{"formula": "Tl2GeSe3", "sg": "P-1", "case": "(001) plane strained biaxially by -0.75%", "xc": "GGA-PBEsol", "hole conductivity effective mass (directional harmonic mean) [mₑ]": 0.550, "energy relative to the unstrained structure [meV atom⁻¹]": 0.407, "average in-plane normal stress (+ tensile, − compressive) [GPa]": -0.245}
{"formula": "Rh2RuAl4", "sg": "R3m", "case": "(0001) plane strained biaxially by -1%", "xc": "r²SCAN", "strain perpendicular to the (0001) plane [%]": 0.446}
{"formula": "NbTa5Mo6", "sg": "Immm", "xc": "HSE", "remark": "doubtful: it includes the strain energy of another functional's geometry", "E_form [eV atom⁻¹]": -0.19}
{"formula": "Ta6W", "sg": "C2/m", "case": "+1.5% biaxial strain in the (010) plane", "xc": "SevenNet-l3i5 (machine-learned potential)", "energy relative to the unstrained structure [meV atom⁻¹]": 4.135, "average in-plane normal stress (+ tensile, − compressive) [GPa]": 2.408}
{"formula": "RuNi4Si5", "sg": "Cmmm", "xc": "PET-OMat-S (machine-learned potential)", "remark": "without LO-TO splitting", "ω_max(Γ) [cm-1]": 346}
{"formula": "PdFeOTe", "sg": "Pmmn", "case": "spins up-up-down-down", "xc": "optB86b-vdW", "magnetic moment per atom [μB per atom]": 0.00}
{"formula": "C5H13Cl3N2Zn", "sg": "P21", "xc": "HSE06+D3", "theoretical E_g (direct) [eV]": 6.696, "hole conductivity effective mass (directional harmonic mean) [mₑ]": 3.580}
{"formula": "Ta2W4Mo", "sg": "R-3m", "case": "-1.2% uniaxial strain along [0001]", "xc": "EAM (force field)", "energy relative to the unstrained structure [meV atom⁻¹]": 2.490, "stress along the uniaxial loading direction (positive for tension) [GPa]": -4.119}
{"formula": "C3H9In", "sg": "P42/n", "case": "pressure: 3 GPa", "xc": "LDA", "hole conductivity effective mass (directional harmonic mean) [mₑ]": 1.229}
{"formula": "europium diselenide", "sg": "Immm", "observed": "EuSe2 (tetragonal, I4/mcm): saturation moment per atom 2.333 μB (single crystal, in a saturating field, 2 K, isothermal magnetisation)", "xc": "r²SCAN", "magnetic moment per atom [μB per atom]": 2.00}
{"formula": "AsTaO4", "sg": "P-4m2", "xc": "r²SCAN", "crystallographic density D_x [g/cm^3]": 7.999, "average distance from each atom to its closest neighbor [Å]": 2.018, "a-axis length [Å]": 3.513, "c-axis lattice parameter [Å]": 5.381, "⟨d⟩ from the As site to its 4 NNs [Å]": 2.075}
{"formula": "Hf2AuAs4", "sg": "P-4m2", "xc": "MVS", "mean density of states in a window of roughly ±0.2 eV centred on E_F [states/eV per atom]": 0.144}
{"formula": "Fe4C3O", "sg": "R-3m", "xc": "r²SCAN", "mean density of states in a window of roughly ±0.2 eV centred on E_F [states/eV per atom]": 0.626, "spin polarization ratio near the Fermi energy [%]": -59.07, "maximum site-projected spin moment [μ_B]": 1.925}
{"formula": "PdCo2AsTe", "sg": "P21/m", "xc": "r²SCAN", "mean density of states in a window of roughly ±0.2 eV centred on E_F [states/eV per atom]": 0.450}
{"formula": "TiMo4", "sg": "C2/m", "case": "+3% biaxial strain in the (010) plane, other dimensions held", "xc": "SevenNet-l3i5 (machine-learned potential)", "energy relative to the unstrained structure [meV atom⁻¹]": 38.92, "average in-plane normal stress (+ tensile, − compressive) [GPa]": 12.31}
{"formula": "WNiCoCu", "sg": "F-43m", "case": "lattice parameters set to WRhCoCu values", "xc": "r²SCAN", "remark": "doubtful", "mean density of states in a window of roughly ±0.2 eV centred on E_F [states/eV per atom]": 0.359, "maximum site-projected spin moment [μ_B]": 1.601}
{"formula": "Zn4As", "sg": "Pm-3m", "xc": "HSE", "theoretical energy band gap [eV]": 0.00}
{"formula": "Ru2CuAl6", "sg": "C2/m", "case": "pressure: 5 GPa", "xc": "r²SCAN", "a-axis length [Å]": 8.874, "cell parameter along the b axis [Å]": 3.105, "c-axis lattice parameter [Å]": 9.320, "crystallographic density D_x [g/cm^3]": 5.898, "average distance from each atom to its closest neighbor [Å]": 2.550, "shortest Ru–X distance (X in the first shell) [Å]": 2.553}
{"formula": "C12H8AgN5O3", "sg": "C2", "xc": "rVV10", "hole conductivity effective mass (directional harmonic mean) [mₑ]": 3.625}
{"formula": "LuNiF5", "sg": "C2/c", "xc": "HSE", "maximum site-projected spin moment [μ_B]": 1.805}
{"formula": "CdInGaGeN4", "sg": "I-4", "case": "[100] axis strained uniaxially by -1%", "xc": "r²SCAN", "hole conductivity effective mass (directional harmonic mean) [mₑ]": 0.274, "energy relative to the unstrained structure [meV atom⁻¹]": 0.590, "stress along the uniaxial loading direction (positive for tension) [GPa]": -1.310}
{"formula": "C6H8N2O2", "sg": "P21/c", "case": "(001) plane strained biaxially by +1.2%", "xc": "RS-DDH", "theoretical E_g (direct) [eV]": 4.579}
{"formula": "C10H9N3", "sg": "P-1", "case": "pressure: 1 GPa", "observed": "C10H9N3 (P-1) at ambient pressure: volume 10.40 Å³/atom (200 K, diffraction)", "xc": "rVV10", "volume per atom [Å3/atom]": 9.1}
{"formula": "arsenic", "sg": "Imma", "observed": "As (R-3m): volume 21.52 Å³/atom (299 K, diffraction)", "xc": "r2SCAN+D3(BJ)", "volume per atom [Å3/atom]": 21.2}